{"formula": "Mg2SiO4", "sg": "P-3m1", "case": "(10-10) plane strained biaxially by -1.5%", "xc": "rigid-ion Morse (force field)", "remark": "without LO-TO splitting", "top optical phonon [cm⁻¹]": 899, "experiment": "unstrained Mg2SiO4 (Fd-3m): highest zone-centre phonon 834 cm⁻¹ (Raman)"}
{"formula": "CrNbN2", "sg": "P4/mmm", "case": "spin-restricted", "xc": "LDA", "density of states within about 0.4 eV of the Fermi level [states/eV per atom]": 0.964, "energy relative to the ferromagnetic start [meV per Cr atom]": 241.3}
{"formula": "Ti3VSi4", "sg": "Pmmm", "case": "+1.2% [100] uniaxial strain", "xc": "GGA-PBE", "density of states within about 0.2 eV of the Fermi level [states/eV per atom]": 0.637}
{"formula": "CsAgO", "sg": "I4/mmm", "xc": "r²SCAN", "hole mass (harmonic mean over directions) [m_e]": 2.430}
{"formula": "rock-salt GeC", "sg": "Fm-3m", "xc": "PET-MAD-S 1.6 (machine-learned potential)", "remark": "doubtful: it includes the strain energy of another functional's geometry", "energy of formation [eV per atom]": 1.26}
{"formula": "IrCoNi2Si8", "sg": "P4mm", "xc": "GGA-PBE", "volume [Å³ per atom]": 13.8}
{"formula": "WReO6", "sg": "P4/mmm", "case": "at 3 gigapascals", "xc": "vdW-DF-cx", "volume [Å³ per atom]": 13.5}
{"formula": "Al2PAs", "sg": "R3m", "xc": "LDA", "shear modulus (Hill average) [GPa]": 43.73, "Young's modulus (Hill average) [GPa]": 110.9, "elastic constant C11 [GPa]": 146.6, "elastic constant C12 [GPa]": 50.97, "elastic constant C13 [GPa]": 41.69}
{"formula": "PdMg3", "sg": "Pm-3m", "xc": "GGA-PBEsol", "bulk modulus [GPa]": 67}
{"formula": "GeSc2Se2Te2", "sg": "I-4m2", "case": "(001) plane strained biaxially by -3.6%", "xc": "r²SCAN", "strain normal to the (001) plane [%]": 1.087}
{"formula": "Hf2Zr3O10", "sg": "R-3m", "case": "at 4 gigapascals", "xc": "GGA-PBE", "computed band gap [eV]": 3.44}
{"formula": "spinel Ni3O4", "xc": "LDA", "density of states within about 0.4 eV of the Fermi level [states/eV per atom]": 0.692}
{"formula": "Mg2PbSe2S", "sg": "Cmc21", "xc": "PET-OMAD-S (machine-learned potential)", "energy of formation [eV per atom]": -0.94}
{"formula": "Pd3P2S8", "sg": "P-3m1", "xc": "PBE+D3(BJ)", "lowest optical phonon at the zone centre (negative if imaginary) [cm⁻¹]": 79.21, "mean electronic relative permittivity": 7.241, "long-wavelength refractive index (mean over directions)": 2.691}
{"formula": "zinc-blende GaAs", "sg": "F-43m", "case": "+1.5% biaxial strain in the (110) plane, other dimensions held", "xc": "MACE-MPA-0 (machine-learned potential)", "lowest optical phonon at the zone centre (negative if imaginary) [cm⁻¹]": 235.7}
{"formula": "spinel Na2WO4", "xc": "PET-OMAD-S (machine-learned potential)", "volume [Å³ per atom]": 13.6, "experiment": "volume 13.59 Å³/atom (298 K, diffraction)"}
{"formula": "rutile (TiO2)", "xc": "mBJ", "remark": "doubtful", "mean electron mass [electron masses]": 0.86, "experiment": "TiO2 (anatase, I41/amd): electron mass 1 m_e (single crystal)"}
{"formula": "ScPb2NbO6", "sg": "Amm2", "case": "-1.5% biaxial strain in the (001) plane", "xc": "GGA-PBEsol", "volume [Å³ per atom]": 13.5}
{"formula": "TiRh2Al", "sg": "P4/mmm", "xc": "LDA", "density of states within about 0.2 eV of the Fermi level [states/eV per atom]": 0.805, "mean Fermi velocity [10⁵ m/s]": 3.060}
{"formula": "TaSi2", "sg": "I4/mmm", "xc": "GGA-PBEsol", "density of states within about 0.2 eV of the Fermi level [states/eV per atom]": 0.282, "mean Fermi velocity [10⁵ m/s]": 7.567}
{"formula": "Ga3PAsSb", "sg": "Cm", "xc": "WC", "computed band gap [eV]": 0.36}
{"formula": "rock-salt LaSb", "sg": "Fm-3m", "case": "+1% biaxial strain in the (001) plane", "xc": "GGA-PBE", "lowest optical phonon at the zone centre (negative if imaginary) [cm⁻¹]": 108.7}
{"formula": "GeF2", "sg": "P212121", "case": "(100) plane strained biaxially by +1%", "xc": "HSE06@PBE", "computed smallest direct gap [eV]": 5.573}
{"formula": "Na4SSe", "sg": "P4/mmm", "case": "+2% (001) biaxial strain, out-of-plane dimension fixed", "xc": "PET-MAD-S 1.6 (machine-learned potential)", "energy relative to the unstrained cell [meV/atom]": 3.766, "mean in-plane stress, positive in tension [GPa]": 1.190}